Calculated properties

Ti4AgCu [P4/mmm], (110) surface, 4.1 Å film
functional: GGA-PBEsol
E_surf: 2.00 J/m2

ordered W0.5Mo0.5SSe [P3m1], neutral S-site vacancy (site 2 of 4), 36-atom cell, from the pure elements
functional: PBE+D3(BJ)
defect formation enthalpy ΔHf: 3.43 eV

rhombohedral LiNbO3 [R3c]
functional: GGA-PBE
hole effective mass mh* harmonically averaged over directions: 2.027 m0

Pb3C2Ge (11-20) surface [P3m1], 8.0 Å film
functional: GGA-PBE
mean NN distance: 2.325 angstrom
film thickness t from the outermost nuclear positions: 6.648 angstrom
shortest interatomic contact: 2.232 angstrom

ordered Cd0.5Hg0.5S0.5Se0.5 [R3m], neutral Hg on the Cd site, 28-atom cell, from the pure elements
functional: PET-OMat-S (machine-learned potential)
defect formation enthalpy ΔHf: 0.92 eV

LuInTa2O8 [P2]
functional: r2SCAN+D3(BJ)
computed widest DOS gap near the Fermi level EF: 4.201 eV
computed HOMO-LUMO gap: 4.201 eV

Te6O11Br2 [Cmcm], neutral O vacancy (site 1 of 4), 38-atom cell, from the pure elements
functional: PBE+D3(BJ)
defect formation enthalpy ΔHf: 2.60 eV

C15 HfZn2 [Fd-3m], neutral Zn vacancy, 24-atom cell
functional: GGA-PBE
average outward displacement of the defect's nearest neighbors: -0.083 angstrom
maximum host-atom displacement Δr_max: 0.088 angstrom

rock-salt NbC [Fm-3m], (001) surface, 6.7 Å film
functional: optB88-vdW
remark: doubtful: it includes the strain energy of another functional's geometry
E_surf: 1.73 J/m2
observed: NbC (Fm-3m): mean surface energy 2.35 J/m²

In2Hf2O7 [C2/m]
functional: GGA-PBE
unit-cell edge length a: 6.798 angstrom
lattice parameter b: 9.231 angstrom
unit-cell edge length c: 5.530 angstrom
ρ: 6.792 g/cc
mean NN distance: 2.001 angstrom
β (conventional cell): 100.2 deg

Pb2Sn4S3Se3 [Pm], neutral S-on-Sn antisite (site 4 of 4), 24-atom cell, from the pure elements
functional: MACE-MPA-0 (machine-learned potential)
defect formation enthalpy ΔHf: 1.72 eV

GaAlAs2 [P3m1], neutral Al vacancy (site 2 of 3), 48-atom cell
functional: GGA-PBE
remark: doubtful: the moment doesn't fit the electron count, so bands are partly filled on this k-mesh
computed widest DOS gap near the Fermi level EF: 0.538 eV
computed HOMO-LUMO gap: 0.000 eV

GeSi5 (11-20) surface [P3m1], 7.8 Å film, hydrogen-capped
functional: GGA-PBEsol
surface formation energy with respect to the bulk and H2 molecules: 0.192 J/m2

Si5C3Ge2 (100) surface [C2], 7.6 Å film
functional: GGA-PBEsol
remark: doubtful: the cells may differ in a second way, such as a distortion that only some of them made, so their differences needn't come from the stated change
ionization potential (IP): 4.39 eV

PdPtSbI (11-20) surface [P3m1], 8.5 Å film
functional: r2SCAN+SOC
electronic density of states near the Fermi level (within about 0.2 eV): 0.396 states/eV per atom

K2AuAs [Cmcm]
functional: GGA-PBEsol
remark: doubtful
orientationally averaged electronic relative permittivity εr,∞: 7.613
directionally averaged long-wavelength refractive index: 2.759

NiAgAl2 (11-20) surface [R-3m], 7.0 Å film
functional: MACE-MPA-0 (machine-learned potential)
E_surf: 1.09 J/m2

WMoSe4 [P-6m2], neutral Se-on-Mo antisite, 24-atom cell
functional: vdW-DF-cx
remark: doubtful: the moment doesn't fit the electron count, so bands are partly filled on this k-mesh
net spin magnetisation per cell: 0.601 Bohr magnetons
maximum spin magnetic moment on a single atom: 0.183 Bohr magnetons

TaSTe [R3m], sheet, 2 layers
functional: PBE+D3(BJ)
electronic density of states near the Fermi level (within about 0.2 eV): 0.990 states/eV per atom

WRuO4 (100) surface [Cmmm], 6.8 Å film
functional: GGA-PBEsol
E_surf: 1.31 J/m2

ordered Sc0.375In0.125Ga0.5N [P1]
functional: GGA-PBEsol
cell volume per atom: 12.9 Å^3/atom

Hf4Zr2C3N3 [Cm], neutral Hf-site vacancy (next to 3 C and 3 N), 24-atom cell
functional: r²SCAN
average outward displacement of the defect's nearest neighbors: 0.117 angstrom
maximum host-atom displacement Δr_max: 0.140 angstrom

AuCu3Sn4 [P-3m1], Cu-site Fe (next to 1 Au, 1 Cu and 6 Sn), 1 in 12
functional: PET-OMat-S (machine-learned potential)
substitution energy: 0.50 eV

ordered Cd0.5Zn0.5Se [R3m]
functional: GLLB-SC
computed minimum direct band gap: 1.503 eV
observed: Cd0.5Zn0.5Se (alloy, F-43m): band gap 2.1 eV (experimental value quoted from Adachi's 2009 compilation)